Simulation summary

| Crystal | Symmetry | System | Method | Remark | Result | lab value |
|---|---|---|---|---|---|---|
| cubic strontium titanium trioxide | #221 | - | HSE | - | calculated band gap 3.19 eV | band gap = 3.1 eV (perovskite, indirect) |
| Mo2SeS3 | Cm | sheet, 2 layers | HSE | - | calculated band gap 1.74 eV | Mo2SeS3 (alloy, P63/mmc): optical gap = 1.79 eV (1 layer, photoluminescence) |
| In12P6As3Bi2Sb | #1 | - | GGA-PBEsol | - | mean atomic volume 28.7 Å³ per atom | - |
| ditantalum pentoxide | #12 | N(O) (site 2 of 3), 1 in every 20 substituted | GGA-PBEsol | - | substitution energy 4.91 eV | - |
| tetrachlorotitanium | #13 | - | PBE+D3(BJ) | - | density ρ 2.561 g/cc; mean nearest-neighbour (NN) spacing 2.258 angstrom; length of lattice vector a 6.091 angstrom; lattice parameter b 7.184 angstrom; c 5.910 angstrom; β angle of the conventional unit cell 108.0 ° | TiCl4 (P21/c): density = 2.06 g/cm³ (solid, below melting point) |
| Sr2ZrTiO6 | #225 | - | PW91 | doubtful: it includes the strain energy of another functional's geometry | mixing enthalpy with respect to Pm-3m SrTiO3 and Pm-3m SrZrO3 1.759 meV per atom | - |
| TiCrC2 | #166 | neutral V(Cr), 28-atom supercell, elemental reference states | GGA-PBEsol | - | formation enthalpy 4.98 eV | - |
| Sn4GeSeTe4 | #160 | - | PET-OMAD-S (machine-learned potential) | - | mean atomic volume 29.0 Å³ per atom | - |
| ordered SnS0.5Se0.5(100) slab | #31 | d_slab = 6.2 Å | RPBE | doubtful: it includes the strain energy of another functional's geometry | surface formation energy 0.22 J/m2 | - |
| ScInGa2Al4O12 | #6 | - | GGA-PBEsol | - | effective mass of electrons 0.36 m₀ | - |
| GaAlNAs(11-20) slab | #156 | d_slab = 5.3 Å | GGA-PBEsol | - | mean nearest-neighbour (NN) spacing 2.016 angstrom; slab thickness d between the centres of the outermost atoms 4.539 angstrom; shortest interatomic contact 1.830 angstrom | - |
| Si8Ge7C | Pm | - | r²SCAN | - | calculated band gap 0.00 eV | - |
| AlCl3 | C2/m | sheet, 1 layer | rev-vdW-DF2 | - | electron affinity χ 2.53 eV | - |
| half-Heusler LuAuSn(110) slab | - | d_slab = 11.6 Å | GGA-PBEsol | - | work function φ 4.15 eV | - |
| SnSi5 | Imm2 | - | r²SCAN | - | enthalpy of formation 0.08 eV/atom | - |
| MgBe2As2 | #164 | - | GGA-PBEsol | - | mean atomic volume 15.7 Å³ per atom | - |